Simulation summary

r2SCAN gives As2CaFe [P21/m] an enthalpy of formation of -0.74 eV per atom.

r2SCAN predicts that PbBi2O6 [P-31m] has a D_calc of 8.30 g/cm^3, an energy relative to competing phases of 69 meV/atom and a cohesive energy per atom of 3.70 eV per atom.

r2SCAN predicts that Al2CdNbZr3 [Pmmm] has a total magnetic moment per atom of 0.00 μB/atom.

an independent-particle absorption spectrum (r2SCAN, shifted to HSE06's gap) gives BiK2Mg2Sb [P4/nmm] (gap: HSE06, wavelength: 589, thickness: 500) a theoretical energy of the absorption threshold above the fundamental gap of 0.14 eV, a difference in optical absorption threshold between polarizations of 0.58 eV, an optical absorption coefficient α at 589 nm of 5.01 per μm, a maximum theoretical power conversion efficiency (PCE) of a solar absorber layer 500 nm thick of 28.7 %, a refractive index at 589 nm of 3.40 and a birefringence Δn at 589 nm of 0.007.

r2SCAN predicts that GeO6Ti2 [C2] has a V/N of 21.9 Å³/atom.

r2SCAN gives Na3LiFe4O8 [P4332] (remark: the magnetic order is undecided) a total magnetic moment per atom of 0.00 μB/atom.

r2SCAN+D4 gives F10O4W3 [P1] an enthalpy of formation of -2.69 eV per atom.

r2SCAN predicts that Ba4BiO8Pb [C2/m] has a D_calc of 7.16 g/cm^3, an energy relative to competing phases of 2 meV/atom, a cohesive energy per atom of 4.79 eV per atom and a total density of states (TDOS) at E_F of 0.12 per eV per atom.

HSE06 gives MgP2N4 [Pc] a theoretical minimum direct band gap of 6.54 eV.

r2SCAN gives ZnMoN2 [R3m] a theoretical band gap of 0.00 eV.

PBE gives scheelite-type potassium tetraoxotechnetate(VII) [I41/a] a D_calc of 3.04 g/cm^3, an energy relative to competing phases of -158 meV/atom and a cohesive energy per atom of 5.14 eV per atom.

r2SCAN gives Cu3SbS4 [Pmn21] a V/N of 19.4 Å³/atom. Experimentally, Cu3SbS4 (I-42m) has a volume of 19.55 Å³/atom (diffraction).

r2SCAN gives ZrTi2O [Cmmm] a D_calc of 5.69 g/cm^3, a cohesive energy per atom of 6.03 eV per atom and a total density of states (TDOS) at E_F of 0.572 per eV per atom.

HSE06 gives dipotassium tetrafluoroberyllate (K2BeF4) [Fd-3m] a theoretical band gap of 8.27 eV.

r2SCAN predicts that MnRhTe [F-43m] has a V/N of 19.3 Å³/atom.

PBEsol gives Al4Fe4NiW [P4/nmm] a total magnetic moment per atom of 0.00 μB/atom.